* Al8CuRh2 [C2/m, no. 12], neutral Rh-site vacancy, vs. pure elements, 33 atoms/cell: PET-OMAD-S (machine-learned potential) formation energy 4.0 eV
* GaInP2(11-20) surface [R-3m, no. 166], 9.9 Å slab: HISS+SOC calculated lowest direct bandgap 1.659 eV; vs observed: bulk GaInP2 (alloy, F-43m): band gap = 1.9 eV (295 K)
* Yb5Si3 [P63/mcm], (10-11) surface, 7.1 Å film: r²SCAN (remark: doubtful: the cell's symmetry or starting geometry may have kept it from a lower structure) mean NN distance 2.888 Å, slab thickness between the outermost nuclei 6.472 Å, closest atom–atom distance 2.789 Å
* NiPd4Co5 [P3m1, no. 156]: AM05 formation energy 0.1 eV atom⁻¹